Simulation summary

According to rVV10, rhombohedral C (R-3m) (-0.5% uniaxial strain along [11-20]) has a calculated band gap of 0.00 eV. Experimentally, unstrained C (diamond) has a band gap of 5.47 eV (near room temperature).

According to HSE06+D3(BJ), RbKAl2H8 (Cmmm) has a calculated band gap of 3.38 eV.

According to GW (G₀W₀@PBE), orthorhombic Na2GeO3 (Cmc21) has a calculated band gap of 5.70 eV.

At the DFT-LDA level, tetragonal Al3Pd3Sc2 (P-4m2) shows a calculated band gap of 0.00 eV.

According to DFT-LDA, InGa2AlSb4 (R3m) (-3% uniaxial strain along [11-20]) has a calculated band gap of 0.00 eV.

At the PBE0@PBE level, SnSi2O6 (C222) shows a calculated band gap of 5.92 eV.

At the GGA-PBE level, monoclinic CoFe2MnB2 (Cm) shows a calculated band gap of 0.00 eV.

According to revPBE+D3(BJ), tetragonal PbCsCl2Br (P4/mmm) (-2.4% biaxial strain in the (100) plane) has a calculated band gap of 1.86 eV. In experiments on unstrained PbCsCl2Br (alloy, Pnma), the band gap is 2.88 eV.

At the DFT-LDA level, TaW4N5 (R-3m) (at 8 GPa) shows a calculated band gap of 0.00 eV.

At the PBE0@PBE level, NaCa4AsO3 (P-6m2) shows a calculated band gap of 2.31 eV.

According to revTPSS, calcite-type ScBO3 (R-3c) has a calculated band gap of 4.42 eV.

According to HSE06@PBE, trigonal Ga4SeS3 (P3m1) (-2.4% uniaxial strain along [1-100]) has a calculated band gap of 2.03 eV.

According to GGA-PBEsol, RuNbO4 (Cmmm) (+2.4% biaxial strain in the (100) plane) has a calculated band gap of 0.00 eV.

According to revPBE, a freestanding sheet of TlBr (+3.2% biaxial strain in its plane) has a calculated band gap of 3.27 eV.

According to GGA-PBEsol, orthorhombic SnSiGe2 (Fmm2) (+2% biaxial strain in the (001) plane) has a calculated band gap of 0.00 eV.

At the RPBE level, trigonal Cd6S3Se2Te (P3m1) (-0.75% biaxial strain in the (0001) plane) shows a calculated band gap of 0.00 eV.

At the B3LYP level, cubic MgTe (Fm-3m) shows a calculated band gap of 1.49 eV. In the lab, MgTe (phase not stated) shows a band gap of 3.49 eV.

At the GGA-PBEsol level, orthorhombic ScGeSbTe4 (Cmme) (+1.6% biaxial strain in the (001) plane, other dimensions held) shows a calculated band gap of 0.00 eV.

At the r²SCAN level, orthorhombic Al6NbTi (Cmmm) shows a calculated band gap of 0.00 eV.

At the GGA-PBE level, orthorhombic ZrSiO4 (Cmmm) (at 3 GPa) shows a calculated band gap of 1.42 eV. Experiment gives ZrSiO4 (phase not stated) at ambient pressure a band gap of 6.5 eV.

At the GGA-PBE level, cubic NbYBa2O6 (Fm-3m) shows a calculated band gap of 2.97 eV. Experiment gives NbYBa2O6 (Fm-3m) a band gap of 3.8 eV (powder, diffuse reflectance).

According to BLYP, cubic IrY (Pm-3m) (on the lattice of LuIr) has a calculated band gap of 0.00 eV.

According to HSEsol, trigonal ScGa2InN4 (P3m1) (+0.5% uniaxial strain along [0001]) has a calculated band gap of 2.18 eV.

According to GGA-PBE, a freestanding sheet of SbI3 has a calculated band gap of 2.23 eV.

At the DFT-LDA level, monoclinic NbTa2Se2Te4 (Cm) shows a calculated band gap of 0.00 eV.

According to DFT-LDA, TiTa3Co8 (P3m1) has a calculated band gap of 0.00 eV.

According to GGA-PBE, rhombohedral AlInCu2O4 (R-3m) (+3% uniaxial strain along [0001], other dimensions held) has a calculated band gap of 0.54 eV.

At the HSE06+D3(BJ) level, cubic BiCu3 (Fm-3m) shows a calculated band gap of 0.00 eV.

At the PW91 level, trigonal Zn5CdSeTe5 (P3m1) shows a calculated band gap of 0.48 eV.

At the GGA-PBE level, HfTi2ZrO8 (Pmm2) shows a calculated band gap of 2.08 eV.

According to r²SCAN+rVV10, rhombohedral GeSb2Te4 (R3m) has a calculated band gap of 0.26 eV.

At the GGA-PBE level, rhombohedral TiNb4CN4 (R3m) shows a calculated band gap of 0.00 eV.